Simulation summary

crystal & space group & method & remark & result & measured \\
\hline
OsSi & Pm-3m, #221 & r2SCAN+rVV10 & - & volume per atom 13 Å^3/atom & OsSi (P213): volume = 13.22 Å³/atom (diffraction) \\
CsBaNb2S6 & P-3m1 & DFT (PBEsol) & - & calculated electronic band gap 0.0 eV & - \\
EuH6Mg2 & P4/mmm, #123 & r2SCAN meta-GGA & the magnetic order is undecided & highest magnetic moment on any atom 6.69 μ_B; volume magnetization μ0M 0.74 T; abs((N_↑ − N_↓)/(N_↑ + N_↓)) at EF 100 %; E(lowest non-FM order) − E(FM) 0.0 meV per magnetic atom & - \\
CaN2Sn & I-42d, #122 & r2SCAN meta-GGA & - & density 4.91 g cm⁻³; energy above the lowest-energy combination of other phases 48 meV per atom; cohesive energy 4.29 eV/atom & - \\
HgO2Tl2 & Pbam, #55 & rev-vdW-DF2 & - & magnetic moment 0.0 μ_B/atom & - \\
AgNiO6Pt2 & Immm, #71 & PET-OMat, harmonic, on a structure that the potential relaxed and DFT didn't & - & lowest Γ-point optical phonon frequency from a machine-learned potential (negative if imaginary) 97 cm-1; MLIP highest zone-center phonon frequency without the non-analytical correction 695 cm-1; MLIP-predicted frequency of the softest cell-doubling mode (negative for an unstable mode) 30 cm-1; frequency of the most unstable phonon mode with a machine-learned interatomic potential (negative, or 0 if all modes are stable) 0 cm-1; phonon ω_max (MLIP) 695 cm-1; average phonon frequency from a machine-learning interatomic potential 354 cm-1 & - \\
BaDyFe4O7 & C2, #5 & r2SCAN+U & 4f moments left out & magnetic moment 0.0 μ_B/atom & - \\
ordered ZnTe0.25S0.75 & P-43m, #215 & r2SCAN+rVV10 & - & ΔEf -0.8 eV/atom & - \\
GdInRh & P-62m, #189 & r2SCAN meta-GGA & - & modulus of rigidity 32 GPa; modulus of elasticity in tension 86 GPa & - \\
Al2GaP3 & P3m1, #156 & r2SCANh & - & magnetic moment 0.0 μ_B/atom & - \\
O4Rb2W & C2/m, #12 & r2SCAN+rVV10 & - & modulus of rigidity 10 GPa; modulus of elasticity in tension 28 GPa & - \\
SiTaV & Pnma, #62 & r2SCAN meta-GGA & - & modulus of rigidity 130 GPa; modulus of elasticity in tension 326 GPa & - \\